Within MACE-MPA-0 (machine-learned potential), PtIrPd2Ge4 in #6 is found to have an average volume per atom of 16 Å^3/atom.

wurtzite MgO in #186 was studied in SevenNet-0 (machine-learned potential), where its energy relative to the rock-salt phase equals 79.00 meV atom⁻¹.

CoPt2Fe in #123 was studied in r²SCAN, where its average volume per atom equals 14 Å^3/atom.

HgAl2Te4 in I-4 (at 4 GPa) was studied in MACE-MPA-0 (machine-learned potential), where its average volume per atom equals 31 Å^3/atom.

TiZrLaLiO6 in #10 was studied in GGA-PBE (remark: doubtful), where its directionally averaged hole effective mass (harmonic mean) equals 1.661 m_0.

Within HSE06@PBE, an ultrathin sheet of MoW2S3Se3 (+3.6% uniaxial strain in its plane, at right angles to a shortest lattice vector) (remark: doubtful) is found to have an IP of 5.5 eV.

Mg2TiHfO6 in R3 was studied in LDA, where its formation energy from the elements equals -3.4 eV/atom.

Within GGA-PBEsol, GaBN2 in #160 is found to have an average electron effective mass of 0.43 m_0.

tetragonal LaVO4 in I41/amd (+1% biaxial strain in the (100) plane) was studied in GGA-PBE, where its cell length c equals 6.631 Å, its crystallographic density D_x equals 4.465 g cm⁻³, its mean nearest-neighbor separation equals 1.855 Å, its shortest V nearest-neighbour distance equals 1.729 Å, its maximum first-shell bond length around vanadium equals 1.733 Å and its strain along the (100) plane normal equals -0.597 %. In the lab, unstrained LaVO4 (I41/amd) shows a = 7.458, c = 6.542 Å (X-ray diffraction).

Within r²SCAN, Ti2Si3C5 in R3m is found to have a directionally averaged hole effective mass (harmonic mean) of 0.600 m_0.

Within rVV10, VFeP2S6 in C2 is found to have an a-axis lattice constant of 5.847 Å, a cell length b of 10.47 Å, a cell length c of 6.648 Å, a crystallographic density D_x of 3.075 g cm⁻³, a mean nearest-neighbor separation of 2.141 Å and a cell angle beta (conventional cell) of 106.6 °.

Al2GaInSb4 in #8 was studied in PET-OMat-S (machine-learned potential) (remark: without LO-TO splitting), where its highest optical phonon frequency at Γ equals 299 cm-1.